Calculations on Mn3Ge (Pm-3m) with PBE yield a ρ$_{calc}$ of 8.101 g/cm3, a mean distance to the closest neighbouring atom of 2.582 Å, a lattice parameter along the a axis of 3.651 Å and a d$_{min}$(Mn–any atom) of 2.582 Å. As measured, it has a = 3.802 Å (powder, X-ray Rietveld refinement).
With PBEsol, we obtain for cubic BaZr$_3$ (Fm$\bar{3}$m) a ρ$_{calc}$ of 6.792 g/cm3, a mean distance to the closest neighbouring atom of 3.196 Å, a lattice parameter along the a axis of 7.380 Å and an average distance from the Zr site to its 8 nearest neighbors of 3.196 Å.
With PBEsol, we obtain for Bi2MnAlO6 (R3) a ρ$_{calc}$ of 8.547 g/cm3, a mean distance to the closest neighbouring atom of 2.007 Å, a lattice parameter along the a axis of 5.457 Å, a c lattice constant of 13.47 Å and an average distance from the Mn site to its 6 nearest neighbors of 2.009 Å.
With LDA, we obtain for columbite-type stannic oxide a ρ$_{calc}$ of 7.138 g/cm3, a lattice parameter along the a axis of 4.713 Å, a b lattice parameter of 5.705 Å and an average distance from the Sn site to its 7 nearest neighbors of 2.228 Å. When it is measured, a = 4.714, b = 5.727, c = 5.214 Å (powder, X-ray diffraction, on the paper's own axes). When SnO2 (cassiterite, P42/mnm) is measured, the density is 6.95 g/cm³ (single crystal).
Calculations on trigonal AsHg$_2$I (P3m1) with PBEsol yield a ρ$_{calc}$ of 8.621 g/cm3, a mean distance to the closest neighbouring atom of 2.795 Å, a lattice parameter along the a axis of 4.176 Å, a c lattice constant of 7.688 Å and an average I-site bond length (first coordination sphere) of 2.873 Å.
With PBEsol, we obtain for tetragonal BaO$_6$PbTi$_2$ (P4mm) a ρ$_{calc}$ of 7.129 g/cm3, a mean distance to the closest neighbouring atom of 2.070 Å, a lattice parameter along the a axis of 3.939 Å, a c lattice constant of 8.048 Å and an average distance from the Pb site to its 12 nearest neighbors of 2.791 Å.
Calculations on rhombohedral IrP$_2$Zn (R3m) with PBEsol yield a ρ$_{calc}$ of 7.140 g/cm3, a mean distance to the closest neighbouring atom of 2.270 Å, a lattice parameter along the a axis of 3.759 Å, a c lattice constant of 18.22 Å and an average distance from the Ir site to its 4 nearest neighbors of 2.256 Å.
Calculations on orthorhombic PbS$_3$SeSn$_3$ (Imma) with r2SCAN yield a ρ$_{calc}$ of 5.950 g/cm3, a mean distance to the closest neighbouring atom of 2.933 Å, a lattice parameter along the a axis of 8.359 Å, a b lattice parameter of 11.80 Å and a c lattice constant of 8.354 Å.
Calculations on orthorhombic MnTa (Cmmm) with PBE yield a ρ$_{calc}$ of 13.30 g/cm3, a mean distance to the closest neighbouring atom of 2.569 Å, a lattice parameter along the a axis of 3.188 Å, a b lattice parameter of 4.587 Å, a c lattice constant of 4.029 Å and an average distance from the Ta site to its 14 nearest neighbors of 2.859 Å.
Calculations on rock-salt SnS (Fm-3m) with PBEsol yield a ρ$_{calc}$ of 5.281 g/cm3, a mean distance to the closest neighbouring atom of 2.873 Å, a lattice parameter along the a axis of 5.745 Å and an average distance from the Sn site to its 6 nearest neighbors of 2.873 Å. Experimentally, it has a = 5.8 Å (diffraction). Experimentally, SnS (Pnma) has a density of 5.08 g/cm³ (288 to 298 K).
Calculations on hexagonal O$_6$PbSrTi$_2$ (P$\bar{6}$m2) with r2SCAN yield a ρ$_{calc}$ of 5.973 g/cm3, a mean distance to the closest neighbouring atom of 2.125 Å, a lattice parameter along the a axis of 5.560 Å, a c lattice constant of 5.053 Å and an average distance from the Ti site to its 6 nearest neighbors of 1.962 Å.
With PBE, we obtain for orthorhombic ordered Al$_{0.5}$Ga$_{0.5}$As (Ima2) a ρ$_{calc}$ of 4.328 g/cm3, a mean distance to the closest neighbouring atom of 2.483 Å, a lattice parameter along the a axis of 8.118 Å, a b lattice parameter of 8.117 Å and a c lattice constant of 11.48 Å.
With PBEsol, we obtain for orthorhombic C$_3$Sn (Imm2) a ρ$_{calc}$ of 6.143 g/cm3, a mean distance to the closest neighbouring atom of 1.682 Å, a lattice parameter along the a axis of 2.750 Å, a b lattice parameter of 10.77 Å, a c lattice constant of 5.650 Å and an average distance from the Sn site to its 4 nearest neighbors of 2.322 Å.
With PBE, we obtain for antiperovskite CGaMn$_3$ (Pm$\bar{3}$m) a ρ$_{calc}$ of 7.425 g/cm3, a mean distance to the closest neighbouring atom of 2.061 Å, a lattice parameter along the a axis of 3.806 Å and an average distance from the C site to its 6 nearest neighbors of 1.903 Å. Experiment gives it a = 3.894 Å (295 K).
Calculations on tetragonal ordered Hf$_{0.25}$Zr$_{0.75}$S$_2$ (P$\bar{4}$m2) with PBE yield a ρ$_{calc}$ of 4.732 g/cm3, a mean distance to the closest neighbouring atom of 2.548 Å, a lattice parameter along the a axis of 4.406 Å, a c lattice constant of 12.81 Å and an average distance from the S site to its 2 nearest neighbors of 2.548 Å.
Calculations on orthorhombic ordered W$_{0.5}$Mo$_{0.5}$O$_3$ (Pmma) (Pmma order with 33% unlike pairs) with PBEsol yield a ρ$_{calc}$ of 5.594 g/cm3, a mean distance to the closest neighbouring atom of 1.821 Å, a lattice parameter along the a axis of 7.497 Å, a b lattice parameter of 3.769 Å and a c lattice constant of 7.896 Å.
Calculations on orthorhombic Mg$_7$Se$_6$Te$_2$Zn (Amm2) with PBEsol yield a ρ$_{calc}$ of 3.674 g/cm3, a mean distance to the closest neighbouring atom of 2.570 Å, a lattice parameter along the a axis of 4.253 Å, a b lattice parameter of 17.13 Å, a c lattice constant of 11.97 Å and an average distance from the Zn site to its 4 nearest neighbors of 2.485 Å.
Calculations on CsS2O6 (Fd-3m) with r2SCAN yield a ρ$_{calc}$ of 4.910 g/cm3, a mean distance to the closest neighbouring atom of 1.873 Å, a lattice parameter along the a axis of 9.255 Å and an average distance from the S site to its 6 nearest neighbors of 1.751 Å.
With PBEsol, we obtain for RbYSn2O6 (I-42m) a ρ$_{calc}$ of 6.465 g/cm3, a mean distance to the closest neighbouring atom of 2.166 Å, a lattice parameter along the a axis of 5.611 Å, a c lattice constant of 8.286 Å and an average distance from the Rb site to its 12 nearest neighbors of 2.889 Å.
Calculations on monoclinic Al$_3$CoNi$_2$ (P2/m) with PBEsol yield a ρ$_{calc}$ of 6.146 g/cm3, a mean distance to the closest neighbouring atom of 2.453 Å, a lattice parameter along the a axis of 4.937 Å, a b lattice parameter of 4.040 Å, a c lattice constant of 6.971 Å and a cell angle beta (conventional cell) of 90.40 degrees.
Calculations on monoclinic HfMoO$_5$ (C2/m) (Cm order with 86% unlike pairs) with PBEsol yield a ρ$_{calc}$ of 5.975 g/cm3, a mean distance to the closest neighbouring atom of 1.874 Å, a lattice parameter along the a axis of 7.709 Å, a b lattice parameter of 7.730 Å, a c lattice constant of 6.927 Å and a cell angle beta (conventional cell) of 107.4 degrees.
With PBEsol, we obtain for Pb4CdSe5 (I4/mmm) a ρ$_{calc}$ of 8.110 g/cm3, a mean distance to the closest neighbouring atom of 2.893 Å, a lattice parameter along the a axis of 4.279 Å, a c lattice constant of 29.88 Å and an average distance from the Cd site to its 6 nearest neighbors of 2.938 Å.
Calculations on tetragonal CaO$_9$Pb$_2$Zr$_3$ (P4mm) with PBEsol yield a ρ$_{calc}$ of 6.755 g/cm3, a mean distance to the closest neighbouring atom of 2.120 Å, a lattice parameter along the a axis of 4.092 Å, a c lattice constant of 12.80 Å and an average distance from the Zr site to its 5 nearest neighbors of 2.055 Å.
With PBE, we obtain for monoclinic In$_8$N$_7$P (Cm) a ρ$_{calc}$ of 6.331 g/cm3, a mean distance to the closest neighbouring atom of 2.206 Å, a lattice parameter along the a axis of 24.61 Å, a b lattice parameter of 3.640 Å, a c lattice constant of 6.347 Å and a cell angle beta (conventional cell) of 104.9 degrees.